Simulation summary

r²SCAN predicts that Sn5GeSiC3 (Cm) has a ρ_calc of 5.996 g/cm^3, a mean nearest-neighbour (NN) spacing of 2.243 angstrom, an a of 19.72 angstrom, a b-axis length of 3.833 angstrom, a length of lattice vector c of 5.568 angstrom and a conventional unit-cell parameter β of 106.0 degrees. r²SCAN predicts that ordered CaLaAl1.5Ga0.5Si2 (Cm) has a ρ_calc of 3.802 g/cm^3, a mean nearest-neighbour (NN) spacing of 2.677 angstrom, an a of 19.31 angstrom, a b-axis length of 4.182 angstrom, a length of lattice vector c of 7.246 angstrom and a conventional unit-cell parameter β of 112.0 degrees. GGA-PBEsol predicts that NiMg (P4/mmm) has a ρ_calc of 5.055 g/cm^3, a mean nearest-neighbour (NN) spacing of 2.607 angstrom, an a of 3.051 angstrom, a length of lattice vector c of 2.930 angstrom and a mean Mg-site bond distance (CN = 12) of 2.735 angstrom. Experiment gives it a = 2.997, c = 3.166 Å. r²SCAN gives ordered NaAl0.5In0.5H4 (Amm2) a ρ_calc of 1.927 g/cm^3, a mean nearest-neighbour (NN) spacing of 1.788 angstrom, an a of 7.115 angstrom, a b-axis length of 7.184 angstrom, a length of lattice vector c of 6.605 angstrom and a mean interatomic distance between indium and its 4 nearest neighbouring atoms of 1.763 angstrom. r²SCAN gives ordered In0.5GaAl0.5PN (Pmm2) a ρ_calc of 4.712 g/cm^3, a mean nearest-neighbour (NN) spacing of 2.091 angstrom, an a of 3.562 angstrom, a b-axis length of 7.246 angstrom, a length of lattice vector c of 5.068 angstrom and a mean interatomic distance between nitrogen and its 4 nearest neighbouring atoms of 2.074 angstrom. r²SCAN gives MoVP2 (Pmm2) (superlattice with 1/1 periodicity) a ρ_calc of 6.264 g/cm^3, a mean nearest-neighbour (NN) spacing of 2.406 angstrom, an a of 3.152 angstrom, a b-axis length of 3.187 angstrom, a length of lattice vector c of 5.512 angstrom and a mean interatomic distance between molybdenum and its 6 nearest neighbouring atoms of 2.447 angstrom. r²SCAN predicts that ordered BeCdSe1.5S0.5 (Cm) has a ρ_calc of 4.943 g/cm^3, a mean nearest-neighbour (NN) spacing of 2.304 angstrom, an a of 13.00 angstrom, a b-axis length of 3.843 angstrom, a length of lattice vector c of 6.967 angstrom and a conventional unit-cell parameter β of 98.89 degrees. r²SCAN predicts that BaSr3Bi2In2S10 (Cm) has a ρ_calc of 4.854 g/cm^3, a mean nearest-neighbour (NN) spacing of 2.672 angstrom, an a of 18.10 angstrom, a b-axis length of 4.092 angstrom, a length of lattice vector c of 12.64 angstrom and a conventional unit-cell parameter β of 90.58 degrees. r²SCAN predicts that TaAu3S3Te (R3m) has a ρ_calc of 7.646 g/cm^3, a mean nearest-neighbour (NN) spacing of 2.439 angstrom, an a of 8.709 angstrom, a length of lattice vector c of 9.877 angstrom and a mean Au-site bond distance (CN = 6) of 2.714 angstrom. HSE gives InMgCl3 (Pm-3m) a ρ_calc of 3.292 g/cm^3, a mean nearest-neighbour (NN) spacing of 2.699 angstrom, an a of 4.984 angstrom and a mean In-site bond distance (CN = 12) of 3.525 angstrom. rev-vdW-DF2 gives PtSnS2Se2 (Cm) a ρ_calc of 6.600 g/cm^3, a mean nearest-neighbour (NN) spacing of 2.491 angstrom, an a of 12.89 angstrom, a b-axis length of 3.720 angstrom, a length of lattice vector c of 6.431 angstrom and a conventional unit-cell parameter β of 119.0 degrees. r²SCAN predicts that MgInNO (Pmc21) has a ρ_calc of 5.042 g/cm^3, a mean nearest-neighbour (NN) spacing of 2.044 angstrom, an a of 3.469 angstrom, a b-axis length of 5.898 angstrom, a length of lattice vector c of 5.444 angstrom and a mean Mg-site bond distance (CN = 4) of 2.033 angstrom. r²SCAN predicts that NiMoSi2 (P4/nmm) has a ρ_calc of 6.770 g/cm^3, a mean nearest-neighbour (NN) spacing of 2.391 angstrom, an a of 3.481 angstrom, a length of lattice vector c of 8.536 angstrom and a mean Mo-site bond distance (CN = 12) of 2.718 angstrom. r²SCAN gives Ni2TaLaGe2 (P-3m1) a ρ_calc of 9.138 g/cm^3, a mean nearest-neighbour (NN) spacing of 2.579 angstrom, an a of 4.129 angstrom, a length of lattice vector c of 7.169 angstrom and a mean Ta-site bond distance (CN = 12) of 2.720 angstrom. r²SCAN gives ordered In2STe1.5Se0.5 (P1) a ρ_calc of 4.976 g/cm^3, a mean nearest-neighbour (NN) spacing of 2.560 angstrom, an a of 7.272 angstrom, a b-axis length of 7.378 angstrom, a length of lattice vector c of 7.413 angstrom and a mean interatomic distance between tellurium and its 3 nearest neighbouring atoms of 2.833 angstrom. r²SCAN predicts that Cu2CdSiSe4 (I-42m) has a ρ_calc of 5.410 g/cm^3, a mean nearest-neighbour (NN) spacing of 2.378 angstrom, an a of 5.735 angstrom, a length of lattice vector c of 10.89 angstrom and a mean Si-site bond distance (CN = 4) of 2.306 angstrom.